DFT results

Formula & Symmetry & Case & Functional & Remark & Result & experiment \\
\hline
ScBN$_{2}$ & P3m1, no. 156 & - & PBEsol & - & directional harmonic mean hole mass ⟨1/m$_{h}$*⟩⁻¹ 0.974 m_0 & - \\
YInAs4Al2N8 & Cm & - & PBE & - & ρ 4.921 g/cm3; average nearest-neighbour interatomic distance 1.936 angstrom; a-axis length 14.03 angstrom; b 7.479 angstrom; unit-cell parameter c 4.388 angstrom; interaxial angle β in the conventional cell 101.0 ° & - \\
GeSi3O8 & Cmmm & -1.5% biaxial strain in the (001) plane & PET-MAD-S 1.6 (machine-learned potential) & - & energy relative to the unstrained structure 5.864 meV atom⁻¹; average in-plane stress (σ$_{xx}$ + σ$_{yy}$)/2 (tensile > 0) -7.926 GPa & - \\
ScAl$_{3}$O$_{6}$ & R3, no. 146 & - & MACE-MPA-0 (machine-learned potential) & - & B$_{0}$ 159 GPa & - \\
thortveitite-type indium germanate & - & -1.5% uniaxial strain along [001] & PBEsol & - & a-axis length 6.684 angstrom; b 8.928 angstrom; unit-cell parameter c 4.886 angstrom; ρ 5.670 g/cm3; average nearest-neighbour interatomic distance 1.821 angstrom; shortest Ge nearest-neighbour distance 1.732 angstrom & In2Ge2O7 (C2/m): a = 6.647, b = 8.773, c = 4.918 Å (300 K, X-ray diffraction, on the paper's own axes) \\
ordered FeGe$_{0.5}$Si$_{0.5}$ & P-6m2, no. 187 & - & MACE-MPA-0 (machine-learned potential) & without LO-TO splitting & maximum zone-center phonon frequency (no LO-TO splitting) 370 cm^-1 & - \\
NiFe & P4/nmm, no. 129 & - & PBEsol & - & magnetic moment 1.54 μB/atom & Fe0.5Ni0.5 (alloy, Fm-3m): saturation moment per atom 1.65 μB (magnetisation) \\
ordered PtGe$_{0.375}$Si$_{0.625}$ & Pm, no. 6 & -0.5% biaxial strain in the (001) plane & SevenNet-l3i5 (machine-learned potential) & - & volume 16.0 Å³ per atom & - \\
FeRuTe2Se2 & P2/m, #10 & - & revPBE & doubtful; without LO-TO splitting & maximum zone-center phonon frequency (no LO-TO splitting) 283 cm^-1 & - \\
VNbAs$_{2}$Cl$_{2}$ & P2/m, no. 10 & +3% biaxial strain in the (010) plane & PBEsol & - & longest center-to-vertex distance in the Cl coordination polyhedron 2.507 angstrom; strain along the (010) plane normal -1.757 % & - \\
CdMnZnSe$_{3}$ & Imm2, no. 44 & - & PBEsol & not the ground state & calculated E$_{g}$ 0.23 eV & - \\
Ti8C5 & R-3m & - & PBE & - & a-axis length 6.134 angstrom; unit-cell parameter c 14.87 angstrom; ρ 4.554 g/cm3; average nearest-neighbour interatomic distance 2.116 angstrom; shortest C nearest-neighbour distance 2.106 angstrom; longest center-to-vertex distance in the C coordination polyhedron 2.166 angstrom & a = 6.115, c = 14.9 Å (trigonal ordered) \\
CaZrAsBr & Pmmm, no. 47 & - & PBEsol & - & volume 22.4 Å³ per atom & - \\
Cs$_{2}$LiVO$_{4}$ & Cmc2$_{1}$, no. 36 & - & PBE & doubtful & electron effective mass m* 4.15 m_0 & - \\
In$_{2}$GaSe$_{4}$ & P3m1, no. 156 & on the lattice of In2GaS4 & PBE+D3(BJ) & - & density of electronic states g(E) within roughly 0.2 eV on either side of the Fermi level 0.439 states/eV per atom & - \\
Sr$_{2}$TiPbO$_{6}$ & Fm-3m, no. 225 & - & r2SCAN & doubtful & directional harmonic mean hole mass ⟨1/m$_{h}$*⟩⁻¹ 1.176 m_0 & - \\